AgCa₄ (I4/m) / LDA / lowest ω_opt(Γ) (< 0 if imaginary): 82.38 cm^-1
Co3TlAl2 (P4/mmm) / PET-OMat-S (machine-learned potential) / lowest ω_opt(Γ) (< 0 if imaginary): 75.56 cm^-1
ZrHf2S3Se3 (P3m1), on the lattice of ZrPt2S3Se3 / EV93 / computed direct gap Eg,dir: 1.007 eV
YPtInAl4 (P4/mmm) / r²SCAN / basal-plane ρe-ph at 300 K: 14.23 uOhm cm / e-ph resistivity at 300 K (I ∥ c): 36.54 uOhm cm / electron-phonon coupling strength λ: 0.384 / electron mean free path at 300 K: 9.262 nm
GaRuMg (Pmmm) / GGA-PBEsol / lowest ω_opt(Γ) (< 0 if imaginary): 143.6 cm^-1
BiLuLi₂Te₄ (P2/m) / GGA-PBEsol (remark: doubtful) / electron effective mass m*: 0.23 m_0
Ag₂MgGeS₄ (I4̄2m) / WC / computed energy band gap: 0.82 eV
Ga3AlN4 (P-43m), -0.8% uniaxial strain along [001] / r²SCAN / theoretical density: 5.439 g/cc / mean nearest-neighbour distance: 1.913 Å / shortest N nearest-neighbour distance: 1.890 Å / longest N–X distance (X = first-shell neighbor): 1.950 Å / average strain perpendicular to the loading direction: 0.283 %
AgTlS (P-6m2) / N12 / average volume per atom: 24.0 A^3/atom
SrAuAs (P-6m2) / SevenNet-l3i5 (machine-learned potential) / formation energy per atom: -0.92 eV/atom
Mo₂BaO₄ (Imma) / PBEsol+SOC / computed energy band gap: 0.33 eV
Ga₂Cu₂ZrY (P6̄m2) / PET-MAD-S 1.6 (machine-learned potential) / shear modulus (VRH average): 58.48 GPa / VRH Young's modulus: 145.3 GPa / elastic constant C11: 185.2 GPa / elastic constant C12: 66.31 GPa / elastic constant C13: 55.02 GPa / elastic constant C33: 135.7 GPa
Ba₂H₃Br (P3̄m1), [112̄0], [11̄00] shear strain component = +3% / GGA-PBEsol / computed direct gap Eg,dir: 2.353 eV
Cr4Ru (I4/m), -2% biaxial strain in the (001) plane / PET-OMAD-S (machine-learned potential) / strain energy: 12.48 meV/atom / ⟨σ∥⟩ (tension positive): -8.565 GPa
GePdNi₂Si₂ (P4mm) / MACE-MPA-0 (machine-learned potential) / bulk modulus B0: 130 GPa
In₆TiHfSc₄ (I4/mmm) / MACE-MPA-0 (machine-learned potential) / average volume per atom: 21.8 A^3/atom
HfBa₂S₂Se₂ (I4/mmm) / PET-OMat-S (machine-learned potential) (remark: without LO-TO splitting) / highest phonon wavenumber at q = 0 (without LO–TO splitting): 324 cm^-1
L12 Al₃Ta / HISS+SOC (remark: doubtful: the k-mesh, or the interpolation on it, may be too coarse) / average DOS within approximately ±0.2 eV of the Fermi level: 0.476 states/eV per atom / mean magnitude of the group velocity on the Fermi surface: 5.960 10⁵ m/s
ZnFr₄Sb₂ (R3̄m) / rVV10 / computed direct gap Eg,dir: 0.492 eV
F (C2/m), at 3 gigapascals / rVV10 / lowest ω_opt(Γ) (< 0 if imaginary): 103.6 cm^-1
GaAlIn₂N₃Sb (Pm) / PET-OMat-S (machine-learned potential) / aggregate shear-wave velocity VS: 2.587 km/s / θD^el: 332.6 K
BeCa₃N₂O (P4/mmm) / LDA / formation energy per atom: -1.81 eV/atom
SnAg₂MgTe₄ (I4̄), uniaxial strain ε = -2.4% along [100] / GGA-PBEsol / average volume per atom: 32.5 A^3/atom
MnP-type NiSi (Pnma), +1.5% biaxial strain in the (001) plane / r²SCAN / computed energy band gap: 0.00 eV; vs experiment: unstrained NiSi (Pnma): band gap 0 eV (a metal, no gap)